Simulation summary

We ran vdW-DF-C09 on SrLaIr (P3m1) (remark: doubtful) and found that its mean Fermi speed is 3.332 10⁵ m/s.

We ran M06-SX on tungstic oxide (WO3) (#14) and found that its calculated band-gap energy is 3.7 eV. In the lab, WO3 (phase not stated) shows a band gap of 2.7 eV (indirect, approximate).

We ran SCAN+rVV10 on 1T-tantalum(IV) sulfide and found that its V/N is 19 Å³ per atom. As measured, TaS2 (Fmm2) has a volume of 35.06 Å³/atom (diffraction).

When SnGeSi6 (P-42m) (-2.4% biaxial strain in the (001) plane) is calculated with r²SCANh, the calculated band-gap energy is 0.5 eV.

We ran r²SCAN+D3(BJ) on H2Hg2O3 (#164) and found that its heat of formation is -0.6 eV atom⁻¹.

When silicon carbide (SiC) (#156) (ε_biax = +3% in the (11-20) plane, all other strains zero) is calculated with hybrid DFT (HSE06), the calculated band-gap energy is 2.4 eV. Experimentally, unstrained SiC (3C) has a band gap of 2.3 eV (indirect; same value listed for 0 K and room temperature).

We ran hybrid DFT (HSE06) on RhLaP (#109) (-1.6% uniaxial strain parallel to [110]) (remark: without LO-TO splitting) and found that its top zone-centre optical mode is 326 1/cm.

We ran r²SCAN+rVV10 on Sn2PtFeNb2 (#122) (under biaxial strain of -1.5% in the (100) plane) and found that its E_strain is 8.021 meV per atom and its mean biaxial stress (tension positive) is -4.635 GPa.